Computed values

| Crystal | Space group | Case | Method | Result | measured |
|---|---|---|---|---|---|
| diplatinum silicide (Pt2Si) | I4/mmm, #139 | at 2.5 GPa | r²SCAN | lattice constant a 3.936 angstrom; c lattice constant 5.928 angstrom; density 15.12 g/cm³; average nearest-neighbour interatomic distance 2.464 angstrom; minimum first-shell distance around Si 2.464 angstrom; maximum first-shell bond length around silicon 2.464 angstrom | Pt2Si (I4/mmm) at ambient pressure: a = 3.933, c = 5.91 Å; Pt2Si (α, ZrH2 type, I4/mmm) at ambient pressure: density = 15.196 g/cm³ (at 34 at.% Si, X-ray density) |
| β-cristobalite SiO2 | I-42d | at 8 GPa | r²SCAN | lattice constant a 4.368 angstrom; density 2.836 g/cm³; average nearest-neighbour interatomic distance 1.610 angstrom; minimum first-shell distance around O 1.610 angstrom; maximum first-shell bond length around oxygen 1.610 angstrom; volumetric change -21.98 % | SiO2 (hexagonal) at ambient pressure: density = 2650 kg/m³ (298 K); SiO2 (β-cristobalite, I-42d) at ambient pressure: a = 5.07, c = 7.17 Å |
| boron nitride (BN) | Fmm2, #42 | at 2 GPa | rev-vdW-DF2 | lattice constant a 2.510 angstrom; b-axis length 6.306 angstrom; c lattice constant 4.338 angstrom; density 2.400 g/cm³; average nearest-neighbour interatomic distance 1.447 angstrom; minimum first-shell distance around B 1.447 angstrom | BN (phase not stated) at ambient pressure: density = 2.25 g/cm³ (300 K) |
| zincblende zinc sulphide | F-43m, #216 | - | GGA-PBEsol | lattice constant a 5.359 angstrom; density 4.206 g/cm³; average nearest-neighbour interatomic distance 2.320 angstrom | a = 5.41 Å (quoted from Landolt-Börnstein), density = 4.1 g/cm³ (β (cubic), theoretical density) |
| Ti2Ag | I4/mmm, #139 | -1.5% biaxial strain in the (001) plane | GGA-PBEsol | lattice constant a 2.856 angstrom; c lattice constant 12.11 angstrom; density 6.843 g/cm³; average nearest-neighbour interatomic distance 2.797 angstrom; minimum first-shell distance around Ti 2.768 angstrom; relative change in the (001) interplanar spacing 2.252 % | unstrained Ti2Ag (MoSi2 type (C11b), I4/mmm): a = 2.95 Å |
| AlB3N4 | P-4m2 | - | GGA-PBEsol | lattice constant a 2.665 angstrom; c lattice constant 7.776 angstrom; density 3.470 g/cm³; average nearest-neighbour interatomic distance 1.623 angstrom; minimum first-shell distance around Al 1.822 angstrom; maximum first-shell bond length around aluminum 1.822 angstrom | - |
| geikielite (magnesium metatitanate) | R-3, #148 | at 7.5 GPa | GGA-PBEsol | lattice constant a 4.996 angstrom; c lattice constant 13.60 angstrom; density 4.072 g/cm³; average nearest-neighbour interatomic distance 1.884 angstrom; minimum first-shell distance around Ti 1.853 angstrom; maximum first-shell bond length around titanium 2.070 angstrom | MgTiO3 (hexagonal, R-3) at ambient pressure: density = 3.85 g/cm³ (298 K); MgTiO3 (ilmenite, R-3) at ambient pressure: a = 5.054, c = 13.898 Å (ceramic, hexagonal setting, X-ray diffraction) |
| CsCl-type HfRu | - | - | GGA-PBEsol | lattice constant a 3.203 angstrom; density 14.13 g/cm³; average nearest-neighbour interatomic distance 2.774 angstrom | a = 3.225 Å (diffraction) |
| B2 AlNi | Pm-3m, #221 | - | GGA-PBEsol | lattice constant a 2.862 angstrom; density 6.066 g/cm³; average nearest-neighbour interatomic distance 2.479 angstrom; average distance from Al to its 8 nearest neighbors 2.479 angstrom | a = 2.88 Å, density = 5.86 g/cm³ |
| NiCuAl | I4mm, #107 | - | GGA-PBEsol | lattice constant a 2.911 angstrom; c lattice constant 8.280 angstrom; density 7.063 g/cm³; average nearest-neighbour interatomic distance 2.453 angstrom | - |
| Cd2SSe | P-4m2, #115 | - | GGA-PBEsol | lattice constant a 4.215 angstrom; c lattice constant 5.960 angstrom; density 5.267 g/cm³; average nearest-neighbour interatomic distance 2.561 angstrom | - |
| orthorhombic SiS2 | Ibam | - | PBE+D3(BJ) | lattice constant a 5.385 angstrom; b-axis length 9.523 angstrom; c lattice constant 5.522 angstrom; density 2.163 g/cm³; average nearest-neighbour interatomic distance 2.141 angstrom; minimum first-shell distance around S 2.141 angstrom | a = 5.564 Å (structure determination, on the paper's own axes), density = 2.02 g/cm³ (orthorhombic) |
| hcp cadmium metal | - | at 2 GPa | r²SCAN | lattice constant a 2.941 angstrom; c lattice constant 5.667 angstrom; density 8.793 g/cm³; average nearest-neighbour interatomic distance 2.941 angstrom; minimum first-shell distance around Cd 2.941 angstrom; maximum first-shell bond length around cadmium 3.303 angstrom | Cd (P63/mmc) at ambient pressure: density = 8.7 g/cm³ (given as specific gravity); Cd (hcp, P63/mmc) at ambient pressure: a = 2.979, c = 5.616 Å (polycrystal, 298 K, powder x-ray diffraction) |
| gamma-TiAl | P4/mmm | at 8 GPa | GGA-PBEsol | lattice constant a 2.743 angstrom; c lattice constant 3.951 angstrom; density 4.180 g/cm³; average nearest-neighbour interatomic distance 2.743 angstrom; minimum first-shell distance around Al 2.743 angstrom; maximum first-shell bond length around aluminum 2.769 angstrom | TiAl (tetragonal P4/mmm): a = 2.831, c = 4.067 Å (phase in multiphase Ta-doped Ti-Al alloy, XRD Rietveld refinement); TiAl (γ, P4/mmm) at ambient pressure: density = 3.7 g/cm³ |
| fcc La | Fm-3m | - | GGA-PBEsol | lattice constant a 5.107 angstrom; density 6.925 g/cm³; average nearest-neighbour interatomic distance 3.612 angstrom; minimum first-shell distance around La 3.612 angstrom; maximum first-shell bond length around lanthanum 3.612 angstrom | a = 5.305 Å (fcc, polycrystal, 293 K, X-ray diffraction), density = 6.19 g/cm³ (β (fcc, A1), phase stable above 310 C) |
| tantalum metal (Ta) | Im-3m, #229 | at 8 GPa | GGA-PBEsol | lattice constant a 3.243 angstrom; density 17.61 g/cm³; average nearest-neighbour interatomic distance 2.809 angstrom; minimum first-shell distance around Ta 2.809 angstrom; maximum first-shell bond length around tantalum 2.809 angstrom; volumetric change -3.591 % | Ta (Im-3m) at ambient pressure: a = 3.296 Å (single crystal, native mineral grains, possibly impure), density = 16600 kg/m³ (at STP) |
| hexagonal WC | P-6m2 | +1.2% uniaxial strain along [0001] | GGA-PBEsol | lattice constant a 2.892 angstrom; c lattice constant 2.861 angstrom; density 15.69 g/cm³; average nearest-neighbour interatomic distance 2.199 angstrom; minimum first-shell distance around C 2.199 angstrom; maximum first-shell bond length around carbon 2.199 angstrom | unstrained WC (P-6m2): density = 15.5 g/cm³ (ceramic, typical value); unstrained WC (hP2, P-6m2): a = 2.91 Å |
| MgMoN2 | P63/mmc, #194 | - | GGA-PBEsol | lattice constant a 2.899 angstrom; c lattice constant 10.51 angstrom; density 6.440 g/cm³; average nearest-neighbour interatomic distance 2.118 angstrom; minimum first-shell distance around Mg 2.147 angstrom; maximum first-shell bond length around magnesium 2.147 angstrom | a = 2.911, c = 10.55 Å (powder XRD) |
| LiPt7 | Fm-3m, #225 | - | GGA-PBEsol | lattice constant a 7.752 angstrom; density 19.57 g/cm³; average nearest-neighbour interatomic distance 2.741 angstrom | a = 7.725 Å (diffraction) |
| CsCl-type ZrRu | - | at 6 GPa | GGA-PBEsol | lattice constant a 3.201 angstrom; density 9.734 g/cm³; average nearest-neighbour interatomic distance 2.772 angstrom; minimum first-shell distance around Zr 2.772 angstrom; maximum first-shell bond length around zirconium 2.772 angstrom; volumetric change -2.811 % | ZrRu (Pm-3m) at ambient pressure: a = 3.25 Å (diffraction) |
| Al2BAs3 | I-4m2, #119 | - | GGA-PBEsol | lattice constant a 3.767 angstrom; c lattice constant 16.62 angstrom; density 4.078 g/cm³; average nearest-neighbour interatomic distance 2.301 angstrom; minimum first-shell distance around B 2.194 angstrom; maximum first-shell bond length around boron 2.194 angstrom | - |
| GaAlO3 | R3m, #160 | +1.5% biaxial strain in the (0001) plane | rev-vdW-DF2 | lattice constant a 3.074 angstrom; density 4.808 g/cm³; average nearest-neighbour interatomic distance 1.881 angstrom; minimum first-shell distance around Al 1.944 angstrom | - |
| Ruddlesden-Popper Ba2SnO4 | I4/mmm | -0.8% uniaxial strain along [001] | GGA-PBEsol | lattice constant a 4.163 angstrom; c lattice constant 13.06 angstrom; density 6.712 g/cm³; average nearest-neighbour interatomic distance 2.211 angstrom; minimum first-shell distance around Sn 2.062 angstrom; maximum first-shell bond length around tin 2.082 angstrom | Ba2SnO4 (I4/mmm): density = 6.4 g/cm³ (nanostructure, experimental, nanocrystalline powder, hydrostatic in toluene); unstrained Ba2SnO4 (I4/mmm): a = 4.141, c = 13.283 Å (powder) |
| D022 niobium trialuminide | - | at 10 GPa | GGA-PBEsol | lattice constant a 3.744 angstrom; c lattice constant 8.370 angstrom; density 4.922 g/cm³; average nearest-neighbour interatomic distance 2.647 angstrom; minimum first-shell distance around Al 2.647 angstrom; maximum first-shell bond length around aluminum 2.807 angstrom | NbAl3 (D022, I4/mmm) at ambient pressure: a = 3.844, c = 8.605 Å; NbAl3 (DO22, I4/mmm) at ambient pressure: density = 4.5 g/cm³ (approximate) |